Calculated properties

With HSE06+D3, we obtain for SBr (Aea2, orthorhombic) (at 4 GPa) (remark: without LO-TO splitting) an ω_max(Γ) of 559 cm⁻¹.
With DFT (PBEsol), we obtain for ZrTaSi (I4/mmm) (+4.5% shear strain between [001] and [100]) (remark: without LO-TO splitting) an ω_max(Γ) of 357 cm⁻¹.
With DFT-LDA, we obtain for Ca3PBr3 (Pm-3m) (-0.5% uniaxial strain along [001]) (remark: without LO-TO splitting) an ω_max(Γ) of 247 cm⁻¹.
With PET-OMat-S (machine-learned potential), we obtain for In3S2 (R-3m, rhombohedral) (remark: without LO-TO splitting) an ω_max(Γ) of 232 cm⁻¹.
Calculations on Cs3KRb2Au3Cl3 (Cm, monoclinic) with r2SCAN meta-GGA (remark: without LO-TO splitting) yield an ω_max(Γ) of 120 cm⁻¹.
Calculations on HfPtO4 (I41md) (on the lattice of GePtO4) with HSEsol (remark: without LO-TO splitting) yield an ω_max(Γ) of 1026 cm⁻¹.
With MACE-MPA-0 (machine-learned potential), we obtain for Sn3Si7 (R3m) (remark: without LO-TO splitting) an ω_max(Γ) of 413 cm⁻¹.
Calculations on B8 aluminium arsenide with r2SCAN meta-GGA (remark: without LO-TO splitting) yield an ω_max(Γ) of 412 cm⁻¹. Measurements on AlAs (zinc blende, F-43m) find a highest zone-centre phonon of 363 cm⁻¹ (Raman).
Calculations on InGaS3 (Cmc21) (-2% uniaxial strain along [100]) with HSE06+D3(BJ) (remark: without LO-TO splitting) yield an ω_max(Γ) of 408 cm⁻¹.
Calculations on Ga3BP4 (P-4m2) (+2.25% biaxial strain in the (001) plane) with GFN1-xTB (tight binding) (remark: without LO-TO splitting) yield an ω_max(Γ) of 565 cm⁻¹.
With DFT (PBEsol), we obtain for CdPbP2 (I-42d, tetragonal) (remark: without LO-TO splitting) an ω_max(Γ) of 306 cm⁻¹.
Calculations on yttrium vanadate (I4_1/amd, tetragonal) (at 3 GPa) with DFT (PBEsol) (remark: without LO-TO splitting) yield an ω_max(Γ) of 918 cm⁻¹. Experimentally, YVO4 (I41/amd) at ambient pressure has a highest zone-centre phonon of 891 cm⁻¹ (powder, FT-Raman).
With SOGGA11, we obtain for CdTl2SiSe4 (I-42m, tetragonal) (remark: doubtful: it relaxed to a cell whose proportions differ from the given one's by over 8%; without LO-TO splitting) an ω_max(Γ) of 405 cm⁻¹.
Calculations on Sc9Hf2Zr (Immm) (-1.5% uniaxial strain along [010]) with DFT (PBEsol) (remark: without LO-TO splitting) yield an ω_max(Γ) of 210 cm⁻¹.
With r2SCAN meta-GGA, we obtain for K3NaMoWO8 (P3m1) (remark: without LO-TO splitting) an ω_max(Γ) of 959 cm⁻¹.
Calculations on germanium(IV) selenide (I-42d, tetragonal) (-3% biaxial strain in the (110) plane) with DFT (PBEsol) (remark: without LO-TO splitting) yield an ω_max(Γ) of 296 cm⁻¹.